AlB2-type ZrB2
functional: HSE06
volume per atom: 10.2 Å³ per atom
experiment: volume = 10.18 Å³/atom (diffraction)

rock-salt CrN [Fm-3m]
functional: rVV10
volume per atom: 9.0 Å³ per atom
experiment: volume = 8.92 Å³/atom (diffraction)

K2Mo3O10 [C2/c, No. 15]
functional: r2SCAN
volume per atom: 16.3 Å³ per atom
experiment: volume = 16.02 Å³/atom (diffraction)

YbTe [Fm-3m, No. 225]
functional: optB86b-vdW
volume per atom: 30.1 Å³ per atom
experiment: volume = 32.31 Å³/atom (diffraction)

KIn(TeO3)2 [Pnma, No. 62]
functional: revTPSS
volume per atom: 16.2 Å³ per atom
experiment: volume = 16.01 Å³/atom (298 K, diffraction)

orthorhombic LaScO3 [Pnma, No. 62]
functional: revPBE+D3
volume per atom: 13.3 Å³ per atom
experiment: volume = 13.31 Å³/atom (diffraction)

cubic perovskite CaZrO3
functional: PBEsol
volume per atom: 13.8 Å³ per atom
experiment: volume = 12.99 Å³/atom (diffraction)

Ni4B3 [Pnma, No. 62]
functional: BLYP
volume per atom: 8.8 Å³ per atom
experiment: volume = 8.36 Å³/atom (diffraction)

B1 NaCl
functional: r²SCAN+D4
volume per atom: 21.8 Å³ per atom
experiment: volume = 22.19 Å³/atom (diffraction)

spinel ZnGa2O4 [Fd-3m]
functional: revPBE+D3
volume per atom: 10.6 Å³ per atom

RbBi2 [Fd-3m, No. 227]
functional: revPBE+D3
volume per atom: 35.9 Å³ per atom

diamond cubic Si [Fd-3m]
functional: PBE
volume per atom: 20.5 Å³ per atom
experiment: volume = 20.02 Å³/atom (diffraction)

YB4 [P4/mbm, No. 127]
functional: HSEsol
volume per atom: 9.9 Å³ per atom
experiment: volume = 10.16 Å³/atom (diffraction)

Bi2CdS4 [C2/m, No. 12]
functional: PBE+D3
volume per atom: 23.9 Å³ per atom

ordered Ba0.9Sr0.1TiO3 [P4, No. 75]
functional: r²SCAN+D3
volume per atom: 12.7 Å³ per atom

alamosite (PbSiO3)
functional: r²SCAN+D4
volume per atom: 14.8 Å³ per atom
experiment: volume = 14.93 Å³/atom (diffraction)

MnIrSn [F-43m, No. 216]
functional: PET-OMat (a learned potential that was trained on PBE), at its own relaxed structure and not DFT's
volume per atom: 19.3 Å³ per atom
experiment: volume = 19.69 Å³/atom (diffraction)

Ta4AlC3 [P63/mmc, No. 194]
functional: optB88-vdW
volume per atom: 12.9 Å³ per atom
experiment: volume = 12.64 Å³/atom (293 K, diffraction)

PbF2 [Fm-3m]
functional: HSEsol
volume per atom: 16.9 Å³ per atom
experiment: volume = 17.46 Å³/atom (diffraction)

β-NbPt3
functional: PBE0
volume per atom: 15.5 Å³ per atom
experiment: volume = 15.35 Å³/atom (diffraction)

NaCl-type KH
functional: PBE0
volume per atom: 22.8 Å³ per atom
experiment: volume = 23.15 Å³/atom (diffraction)

tremolite (Ca2Mg5Si8O22(OH)2)
functional: HSEsol
volume per atom: 10.9 Å³ per atom
experiment: volume = 11.03 Å³/atom (diffraction)

ScNi [Pm-3m]
functional: HSE06+D3
volume per atom: 14.8 Å³ per atom
experiment: volume = 15.94 Å³/atom (diffraction)

Cs3Bi2Br9 [P-3m1, No. 164]
functional: RPBE
volume per atom: 47.7 Å³ per atom
experiment: volume = 38.79 Å³/atom (diffraction)

β-Ga2Se3 [Cc]
functional: revPBE+D3
volume per atom: 24.0 Å³ per atom
experiment: volume = 24.56 Å³/atom (diffraction)

ZrCl4 [P2/c, No. 13]
functional: HSE06+D3
volume per atom: 26.9 Å³ per atom
experiment: volume = 27.82 Å³/atom (diffraction)

CsCuZrS3 [Cmcm]
functional: optB88-vdW
volume per atom: 23.9 Å³ per atom

perovskite EuTiO3 [Pm-3m, No. 221]
functional: r²SCAN+rVV10
volume per atom: 11.8 Å³ per atom
experiment: volume = 11.91 Å³/atom (diffraction)

Ag7AsS6 [P213, No. 198]
functional: r²SCAN+D3
volume per atom: 20.1 Å³ per atom
experiment: volume = 20.52 Å³/atom (diffraction)

C15 LuFe2 [Fd-3m]
functional: revPBE
volume per atom: 15.6 Å³ per atom

η-AuSn4 [Ccce, No. 68]
functional: HSEsol
volume per atom: 24.6 Å³ per atom
experiment: AuSn4 (Aea2): volume = 24.84 Å³/atom (diffraction)

skutterudite RhSb3
functional: PBE
volume per atom: 25.8 Å³ per atom
experiment: volume = 24.59 Å³/atom (diffraction)